DFT results

Task: estimate the r²SCAN result for Pb6STe5 (P-3m1).
Answer: computed max. energy gap near E_F 0.944 eV and computed energy of the lowest unoccupied state relative to the highest occupied state 0.944 eV

Q: What does sX-LDA give for GaIn2NaI4 (P2/m)?
A: The computed max. energy gap near E_F is 1.515 eV and the computed energy of the lowest unoccupied state relative to the highest occupied state is 1.515 eV.

Q: What does DD-r2SCANH give for the Bi(Se) defect (next to 4 Zn) in Zn2Cd2SSe3 (P3m1) (substituted fraction x = 1/12) (remark: doubtful: the k-mesh, or the interpolation on it, may be too coarse)?
A: The computed max. energy gap near E_F is 0.915 eV.

Task: estimate the HSE06+D3(BJ) result for a neutral Sr-on-Bi antisite in Sr3Bi2Se6 (R-3m) (33-atom cell).
Answer: computed max. energy gap near E_F 1.138 eV and computed energy of the lowest unoccupied state relative to the highest occupied state 0.000 eV

When YRbS2 (R-3m) is measured, the band gap is 4.04 eV (doped, band edge in photoluminescence excitation).
Task: estimate the WC result for YRbS2 (R-3m).
Answer: computed max. energy gap near E_F 2.229 eV and computed energy of the lowest unoccupied state relative to the highest occupied state 2.229 eV

Task: estimate the HSE result for P substituting for Te (site 2 of 4) in Cd5Hg3Se2Te6 (Pmm2) (1 in 12).
Answer: computed max. energy gap near E_F 0.594 eV and computed energy of the lowest unoccupied state relative to the highest occupied state 0.000 eV

Task: estimate the r²SCAN result for the V(H)^{0} defect in CsHSe (R3m) (36-atom supercell).
Answer: computed max. energy gap near E_F 2.478 eV and computed energy of the lowest unoccupied state relative to the highest occupied state 0.651 eV

Measurements on AlAs (F-43m) find a band gap of 2.15 eV (zincblende, 298 K).
Task: estimate the SCAN result for zinc-blende AlAs (F-43m).
Answer: computed max. energy gap near E_F 1.750 eV and computed energy of the lowest unoccupied state relative to the highest occupied state 1.750 eV

Task: estimate the r2SCAN+D3(BJ)-ATM result for Sb substituting for Sn in Mg2Sn2GeO8 (C2/m) (1 in 4).
Answer: computed max. energy gap near E_F 2.274 eV and computed energy of the lowest unoccupied state relative to the highest occupied state 0.000 eV

Experimentally, undoped MoO3 (orthorhombic alpha-MoO3, Pnma) has a band gap of 3.2 eV.
Q: What does HISS give for the Co(Mo) defect in ε-MoO3 (substituted fraction x = 1/8)?
A: The computed max. energy gap near E_F is 3.034 eV, the computed energy of the lowest unoccupied state relative to the highest occupied state is 3.034 eV, the M_tot per cell is 3 μB and the largest local magnetic moment (spin contribution) is 1.204 μB.

As measured, undoped HfPbO3 (perovskite, Pbam) has a band gap of 3.4 eV (optical measurement).
Q: What does HSE give for the Al(Pb) defect in HfPbO3 (R3c) (substituted fraction x = 1/6)?
A: The computed max. energy gap near E_F is 2.329 eV, the computed energy of the lowest unoccupied state relative to the highest occupied state is 1.083 eV, the M_tot per cell is 1 μB and the largest local magnetic moment (spin contribution) is 0.181 μB.

Task: estimate the HSE result for a neutral O vacancy (site 2 of 3) in SrPbHf2O6 (Imm2) (30-atom cell).
Answer: computed max. energy gap near E_F 2.101 eV and computed energy of the lowest unoccupied state relative to the highest occupied state 1.721 eV

Task: estimate the DSH result for vanadium substituting for zinc (site 2 of 2) in ZnCd2Te3 (P1) (substituted fraction x = 1/4).
Answer: computed max. energy gap near E_F 1.537 eV, computed energy of the lowest unoccupied state relative to the highest occupied state 1.537 eV, M_tot per cell 3 μB and largest local magnetic moment (spin contribution) 2.685 μB

Task: estimate the DD-RSH-CAM result for the V(F)^{0} defect in Zn2SrF6 (P-31m) (27-atom supercell).
Answer: computed max. energy gap near E_F 6.036 eV, computed energy of the lowest unoccupied state relative to the highest occupied state 3.977 eV, M_tot per cell 1 μB and largest local magnetic moment (spin contribution) 0.078 μB

Q: What does r2SCAN+D3(BJ) give for Zn3MgSe4 (I-42m)?
A: The computed max. energy gap near E_F is 2.252 eV and the computed energy of the lowest unoccupied state relative to the highest occupied state is 2.252 eV.

Q: What does HSE give for Au substituting for Ag in AgBC4N4 (P-43m) (1 in 4)?
A: The computed max. energy gap near E_F is 5.123 eV and the computed energy of the lowest unoccupied state relative to the highest occupied state is 5.123 eV.

Task: estimate the GGA-PBEsol result for the V(As)^{0} defect (4-fold site) in CdCuLaAs2 (P3m1) (45-atom supercell).
Answer: computed max. energy gap near E_F 0.387 eV and computed energy of the lowest unoccupied state relative to the highest occupied state 0.000 eV

Task: estimate the DD-RSH-CAM result for GaRbP (C2/m).
Answer: computed max. energy gap near E_F 1.222 eV and computed energy of the lowest unoccupied state relative to the highest occupied state 1.222 eV

Q: What does HSE06+D3(BJ) give for the Sn(As) defect in ScAsS3 (Pnma) (substituted fraction x = 1/8) (remark: doubtful)?
A: The computed max. energy gap near E_F is 0.590 eV.

Q: What does rVV10 give for the V(Te)^{0} defect (site 3 of 4) in Sn2Ge3SeTe4 (Cm) (30-atom supercell)?
A: The computed max. energy gap near E_F is 0.345 eV and the computed energy of the lowest unoccupied state relative to the highest occupied state is 0.000 eV.

Experiment gives Al0.6Ga0.4N (alloy, wurtzite, P63mc) a band gap of 4.72 eV (film, 295 K, optical transmission).
Task: estimate the GGA-PBEsol result for Al3Ga2N5 (I-4m2).
Answer: computed max. energy gap near E_F 2.856 eV and computed energy of the lowest unoccupied state relative to the highest occupied state 2.856 eV

Q: What does HISS+SOC give for the Sn(Pb) defect (site 1 of 8) in Pb8S3Se3Te2 (Pm) (substituted fraction x = 1/16)?
A: The computed max. energy gap near E_F is 0.581 eV and the computed energy of the lowest unoccupied state relative to the highest occupied state is 0.581 eV.

Task: estimate the r²SCAN result for the Ca(Na) defect in NiNaSO4F (C2/c) (substituted fraction x = 1/4) (remark: not the ground state).
Answer: computed max. energy gap near E_F 2.220 eV and computed energy of the lowest unoccupied state relative to the highest occupied state 0.000 eV

Experiment gives undoped ZnP2 (beta, monoclinic, P21/c) a band gap of 1.6 eV (exciton optical spectroscopy).
Q: What does r²SCAN give for the Cu(Zn) defect (site 1 of 2) in beta-ZnP2 (P2_1/c) (substituted fraction x = 1/8)?
A: The computed max. energy gap near E_F is 0.772 eV and the computed energy of the lowest unoccupied state relative to the highest occupied state is 0.000 eV.